First-principles data

At the r2SCANh level, Al1 B2 Ga5 N8 [P3m1] (external pressure of 3 GPa) shows a calculated smallest direct gap of 3.805 eV.

According to DD-RSH-CAM, Ge2 H8 N2 [P2_1/c] has a calculated smallest direct gap of 5.899 eV.

At the PBEsol level, Br6 Cd1 Si1 [R-3] shows a calculated smallest direct gap of 1.186 eV.

At the r2SCAN level, Al6 In1 P7 [R3m] (+2% axial strain along [11-20] at fixed cross-section) shows a calculated smallest direct gap of 2.309 eV.

According to HSE06, Cd2 Hg1 Mg1 S1 Te3 [Pm] (same cell size and shape as MgZn2HgSTe3) has a calculated smallest direct gap of 0.971 eV.

At the LAK level, Ba1 Li1 Se3 Y1 [P2_1/m] shows a calculated smallest direct gap of 2.061 eV.

At the HSE06 level, Cd4 S1 Se2 Te1 [Amm2] (external pressure of 8 GPa) shows a calculated smallest direct gap of 1.250 eV.

At the PBEsol+D3 level, CuAlS2 (copper aluminum disulfide) [P4_2/m] (same cell size and shape as CuAlSe2) shows a calculated smallest direct gap of 3.277 eV. When unstrained CuAlS2 (I-42d) is measured, the band gap is 3.6 eV (direct).

According to v2-sregTM, HfSe3 [Cmcm] (-1% biaxial strain in the (010) plane) has a calculated smallest direct gap of 0.640 eV.

At the HSE06 level, Mg1 Se3 Si1 [C2/c] shows a calculated smallest direct gap of 2.481 eV.

According to HSE12, CdP2 [Pna21] (-1% biaxial strain in the (100) plane) has a calculated smallest direct gap of 2.799 eV. In experiments on unstrained CdP2 (P43212), the band gap is 2.06 eV (single crystal, 300 K).

At the r2SCAN0 level, Ga1 N2 Y1 [R-3m] shows a calculated smallest direct gap of 4.297 eV.

According to HSE06, As1 Ga3 In1 Sb3 [R3m] (-3% uniaxial strain parallel to [11-20]) has a calculated smallest direct gap of 0.450 eV.

According to HSE06, I1 O6 Sr1 Tl1 [P312] (-1% uniaxial strain parallel to [1-100]) has a calculated smallest direct gap of 3.432 eV, an elastic strain energy of 0.584 meV/atom and a σ_uniaxial (tensile > 0) of -1.123 GPa.

According to B3PW91, Lu3 N9 O1 Si5 [Pbcm] has a calculated smallest direct gap of 4.855 eV.

According to HSE06@PBE, Hf1 O8 Si1 Sn2 [Immm] has a calculated smallest direct gap of 3.966 eV.

At the GW (G0W0 from PBE) level, hydrogen bromide phase III (+1.2% (001) biaxial strain) shows a calculated smallest direct gap of 7.217 eV.

At the r2SCAN level, CuMn2InS4 [I-42m] shows a calculated smallest direct gap of 1.539 eV.

At the HSE06 level, Al2 In1 N7 Sc4 [R-3m] (external pressure of 1.5 GPa) shows a calculated smallest direct gap of 2.766 eV.

At the evGW0@r2SCAN level, F3 In2 P3 Sc2 [C2] (-1.5% uniaxial strain parallel to [010]) shows a calculated smallest direct gap of 1.630 eV.

At the r2SCAN-L level, Ge3 S2 Se3 Sn2 [R3m] (remark: doubtful: the gap is so narrow that the bands may be crossed or inverted) shows a calculated smallest direct gap of 0.409 eV.

According to LDA, Ga2Ti2O7 [C2/m] has a calculated smallest direct gap of 3.098 eV.

According to r2SCAN, Ca1 Sr1 Te4 [P4/nbm] has a calculated smallest direct gap of 1.410 eV.

At the revM06 level, Re1 S1 Te1 [F-43m] shows a calculated smallest direct gap of 2.444 eV.